Calculated properties

[HSE06] Na3Li(C2O4)2 (P1): calculated energy band gap = 5.09 eV
[r²SCAN+rVV10] Ba2In5As5 (Pnma): calculated energy band gap = 0.39 eV
[r²SCAN+rVV10] Ag2HgSnSe3S (Cm, No. 8): calculated energy band gap = 0.12 eV
[HSE06] Sn2GeS3 (Pnma, No. 62): calculated energy band gap = 1.07 eV
[HSE06] wurtzite-derived zinc antimony nitride: calculated energy band gap = 1.51 eV [measured: Zn2SbN3 (alloy, P63mc): band gap = 1.55 eV (film, 4.25 K, near-band-edge photoluminescence)]
[PBEsol] RhPd2Al2Bi (P4/nmm, No. 129): calculated energy band gap = 0.00 eV
[r²SCAN+U+rVV10] Ni6V2W2O17 (R32, No. 155): calculated energy band gap = 1.92 eV
[HSE06] In2Al(BO3)3 (P-3c1, No. 165): calculated energy band gap = 5.31 eV
[HSE06] calcite-type gallium orthoborate: calculated energy band gap = 6.21 eV
[r²SCAN+U] CuCo2O4H (P321, No. 150), spin-paired calculation: calculated energy band gap = 1.89 eV
[HSE06] CsCuMgTe2 (I-4m2, No. 119): calculated energy band gap = 2.78 eV
[HSE06] Ni6TiO8 (Cmcm): calculated energy band gap = 4.24 eV
[HSE06] Hg10TiGe4Te20 (I-4, No. 82): calculated energy band gap = 1.10 eV
[HSE06] Sr7Ru2O12 (P21212): calculated energy band gap = 2.50 eV
[PBEsol] Ti9C8As2 (P-3m1, No. 164): calculated energy band gap = 0.00 eV
[DD-RSH-CAM with spin-orbit coupling] SnV4O12 (P-1, No. 2): calculated energy band gap = 4.68 eV
[HSE06] Zn2Mo3O8 (P6_3mc, No. 186): calculated energy band gap = 2.92 eV [measured: band gap = 1.9 eV]
[HSE06] Ca2Y2Mn2O9 (P321, No. 150): calculated energy band gap = 3.88 eV
[HSE06] Zn8SbO9F3 (Imm2, No. 44): calculated energy band gap = 2.25 eV
[HSE06] Sr-åkermanite (distrontium magnesium disilicate): calculated energy band gap = 6.38 eV [measured: optical gap = 7.0 eV (roughly, between 10 K and room temperature, from the excitation spectra of Eu²⁺)]
[r²SCAN] NiPt (Pm, No. 6): calculated energy band gap = 0.00 eV [measured: Pt0.5Ni0.5 (alloy, disordered fcc, Fm-3m): band gap = 0 eV (a metal, no gap)]
[r²SCAN+rVV10] Li3V4O12 (P-1, No. 2): calculated energy band gap = 1.27 eV
[r²SCAN+rVV10] Ca2Pd2Ge (Cmce): calculated energy band gap = 0.00 eV
[HSE06] NaLiBaGeO4 (I-4, No. 82): calculated energy band gap = 5.58 eV